PbBi2O6 (P-31m)
functional: DFT (LDA)
remark: doubtful: it includes the strain energy of another functional's geometry
formation energy: -1.18 eV/atom

SbBi3 (Im-3m)
functional: DFT (LDA)
density of states within about 0.2 eV of the Fermi level: 0.538 states/eV per atom

In6NP4As (P3m1)
functional: MACE-MPA-0 (machine-learned potential)
lowest optical phonon at the zone centre (negative if imaginary): 30.71 cm⁻¹

ZrTiVN3 (P3m1), (0001) plane strained biaxially by +2.4%
functional: DFT (LDA)
density of states within about 0.2 eV of the Fermi level: 0.551 states/eV per atom

Hf3SnSe7Te (P3m1)
functional: rev-vdW-DF2+SOC
density of states within about 0.4 eV of the Fermi level: 0.223 states/eV per atom

Ca3Bi2 (R-3c)
functional: hybrid DFT (HSE06)
remark: doubtful: it includes the strain energy of another functional's geometry
formation energy: -0.91 eV/atom
experiment: Ca3Bi2 (phase not stated): formation enthalpy -1.09 eV/atom (298 K)

MnB4 (manganese tetraboride) (Immm), shear strain of +4.5% between the [001] and [100] directions
functional: r2SCAN+SOC
density of states within about 0.2 eV of the Fermi level: 0.099 states/eV per atom
largest spin moment on one atom: 0.717 μB
largest orbital moment on one atom, in size: 0.001 μB

Ba4Au2BiP (Pmmm), shear strain of +3.38% between the [001] and [010] directions
functional: hybrid DFT (HSE06)
calculated band gap: 0.39 eV

Fe2Te3O12 (P2_1/c)
functional: DFT (r2SCAN)
remark: not the ground state
density: 4.426 g/cm³
mean distance to the nearest neighbour: 1.833 Å
lattice constant a: 8.903 Å
lattice constant b: 9.334 Å
lattice constant c: 15.08 Å
β of the conventional cell: 124.7 °

Sc2IrNi2Pt (C2/c), shear strain of +1.12% between the [001] and [010] directions
functional: vdW-DF2
density of states within about 0.4 eV of the Fermi level: 0.862 states/eV per atom

Ni7Zn (Fm-3m)
functional: PBEsol+DMFT
largest lasting moment of a d shell in the paramagnet: 0.247 μB
largest instantaneous moment of a d shell: 1.023 μB
mass enhancement of the quasiparticles: 2.076

Mg3Cd3S4Se2 (P3m1), (0001) plane strained biaxially by -3%
functional: hybrid DFT (HSE06)
electron effective mass: 0.21 m_e

Mg2Au2Ga (Fdd2)
functional: DFT (LDA)
density of states within about 0.2 eV of the Fermi level: 0.311 states/eV per atom
energy relative to the Immm structure: 19.88 meV/atom

Ti4PtAl5 (P4/mmm)
functional: PET-OMat-S (machine-learned potential)
volume: 16.0 Å³/atom

Ni2Au3CuSn6 (P-31c), 8 GPa
functional: PET-MAD-S 1.6 (machine-learned potential)
volume: 18.5 Å³/atom

cubic titanium trialuminide, (001) plane strained biaxially by -0.75%
functional: DFT (LDA)
density of states within about 0.2 eV of the Fermi level: 0.590 states/eV per atom
mean Fermi velocity: 5.183 10⁵ m/s

InAlWSe6 (P-31c)
functional: mBEEF
volume: 23.6 Å³/atom

YPdAl5 (P4/mmm)
functional: HISS+SOC
bulk modulus: 99 GPa

tetragonal bismuth oxybromide (P4/nmm)
functional: r2SCAN+D3(BJ)
onset of strong absorption (10 per μm): 3.731 eV
reflectance at 589 nm: 20.56 %
refractive index at 589 nm: 2.659
extinction coefficient at 589 nm: 0.000
refractive index at 193 nm: 2.061
extinction coefficient at 193 nm: 2.310
experiment: BiOBr (layered BiOBr, P4/nmm): refractive index 2.2 (nanostructure, at 1550 nm, in the basal plane, spectral ellipsometry)

C10H7F2N3O (P-1), 2 GPa
functional: HSE06+D3
remark: doubtful
hole mass (harmonic mean over directions): 1.889 m_e

ZnIn2GeAs4 (I-42m)
functional: DFT (LDA)
volume: 24.4 Å³/atom

NiS2 (nickel disulfide) (P6_3mc), under uniaxial strain of -3.6% in the [11-20] direction
functional: r2SCAN+D3(BJ)
volume: 15.9 Å³/atom
experiment: unstrained NiS2 (Pa-3): volume 15.33 Å³/atom (diffraction)

Cd2ScPd3 (P4/mmm), lattice parameters set to Mg2ScPd3 values
functional: DFT (r2SCAN)
density of states within about 0.2 eV of the Fermi level: 0.389 states/eV per atom
shear modulus (Hill average): 25.56 GPa
Young's modulus (Hill average): 72.63 GPa
elastic constant C11: 169.7 GPa
elastic constant C12: 149.1 GPa
elastic constant C13: 154.8 GPa

Mn3AlB4 (Pmmm)
functional: DFT (LDA)
magnetic moment: 0.22 μB/atom

MgTi2O4 (Fd-3m), under uniaxial strain of -2.4% in the [111] direction
functional: PBEsol+DMFT
largest lasting moment of a d shell in the paramagnet: 0.463 μB
largest instantaneous moment of a d shell: 1.367 μB
mass enhancement of the quasiparticles: 1.762

Mn3Fe2Co2 (Fmmm)
functional: DFT (r2SCAN)
lattice constant a: 2.982 Å
lattice constant b: 4.182 Å
lattice constant c: 28.72 Å
density: 7.316 g/cm³
mean distance to the nearest neighbour: 2.461 Å
shortest distance from Fe to its first shell of neighbours: 2.410 Å

TiV2NiSi2 (R-3m)
functional: DFT (r2SCAN)
lattice constant a: 3.725 Å
lattice constant c: 23.25 Å
density: 4.718 g/cm³
mean distance to the nearest neighbour: 2.411 Å
shortest distance from Ti to its first shell of neighbours: 2.633 Å
longest distance from Ti to its first shell of neighbours: 2.853 Å

Co2PtNi (P4/mmm), (001) biaxial strain, ε∥ = -2.4%, ε⊥ = 0
functional: OFR2
magnetic moment: 1.14 μB/atom

BaCdO2 (P4/nmm)
functional: DFT (PBEsol)
remark: doubtful
hole mass (harmonic mean over directions): 1.042 m_e

KSe3 (C2)
functional: DFT (PBEsol)
volume: 31.6 Å³/atom

C10H8As3O6V (C2)
functional: RS-DDH
calculated band gap: 3.43 eV

Ti3Nb2V2 (C2/m)
functional: DFT (PBEsol)
remark: without LO-TO splitting
highest zone-center phonon: 249 cm-1